Computed values

tetragonal PdTl<sub>2</sub> [I4/mcm]
functional: DFT (r2SCAN)
volume: 22.5 Å³ per atom
observed: volume = 21.58 Å³/atom (diffraction)